Computed values

[r²SCAN+rVV10] La₂Se₃ (lanthanum(III) selenide) (space group R-3c): minimum lanthanum–selenium bond distance d_min = 2.97 Å
[DFT-r2SCAN] Pd₈Au₂B (space group Imm2): R at λ = 450 nm = 56 %, R at λ = 550 nm = 59 %, R at λ = 633 nm = 60 %, R at λ = 650 nm = 61 %
[r²SCAN+rVV10] ReF6 (space group Pnma): calculated minimum direct band gap = 0.37 eV, bandgap calculated with spin–orbit coupling (SOC) = 0.29 eV
[DFT-r2SCAN] HfZr₆Rh₂ (space group C2/m): mean net atomic charge of Hf from Bader analysis = 0.82 e, mean net atomic charge of Zr from Bader analysis = 0.54 e, mean net atomic charge of Rh from Bader analysis = -2.04 e
[DFT-HSE06] CuAsF6 (space group C2/m): calculated VBM–CBM gap = 1.3 eV
[DFT-r2SCAN] Au₄SnSb (space group C2/m): unscreened plasma frequency = 7.74 eV, √⟨v_F²⟩ = 11.4 ×10⁵ m/s, electrical resistivity times electron MFP = 9.71 ×10⁻¹⁶ Ω m², minimum unscreened plasma frequency = 7.09 eV, Drude plasma energy (maximum over directions) = 8.07 eV, product of resistivity and electron mean free path along the most favourable axis = 9.04 ×10⁻¹⁶ Ω m²
[DFT-r2SCAN] Rb₂CoRh₂S₄ (space group Fmmm): energy separation between the spin-up and spin-down valence band maxima = 0.27 eV, E_CBM(opposite spin) − E_CBM = 0.36 eV
[r²SCAN+rVV10] C12H30N2O7 (space group R3): in-plane electron effective mass m*ab = 5.8 m_0, conduction-band effective mass along c = 6.4 m_0
[DFT-r2SCAN] LaY₂Pd₉ (space group P4/mmm): minimum yttrium–palladium bond distance d_min = 2.88 Å, Pd–Pd nearest-neighbor distance = 2.89 Å, minimum lanthanum–palladium bond distance d_min = 2.92 Å
[r²SCAN+U] Na14Mn2O9 (space group P-3): saturation magnetization = 0.33 T
[DFT-r2SCAN] SrPd₅Sb₂ (space group Immm): formation energy from the elements = -0.6 eV/atom
[DFT-r2SCAN] LaY2Pd (space group Cmcm): density of states at the Fermi energy = 0.92 per eV per atom
[r²SCAN+rVV10] Ba₄Ga₄SnSe₁₂ (space group P-42₁c): V/N = 29 Å³ per atom [experimental value: volume 28.69 Å³/atom (153 K, diffraction)]
[DFT-r2SCAN] NaSr₃RhO₆ (space group R-3c): minimum rhodium–oxygen bond distance d_min = 1.98 Å, minimum sodium–oxygen bond distance d_min = 2.36 Å, minimum strontium–oxygen bond distance d_min = 2.54 Å
[DFT-r2SCAN] Ti₂GaSb₃ (space group P-4m2): mean atoms-in-molecules (AIM) basin volume for Ti = 11.6 Å3, mean atoms-in-molecules (AIM) basin volume for Ga = 17.7 Å3, mean atoms-in-molecules (AIM) basin volume for Sb = 26.9 Å3
[r²SCAN+U] Sc₂AlMoO₆ (space group R3): K0 = 205 GPa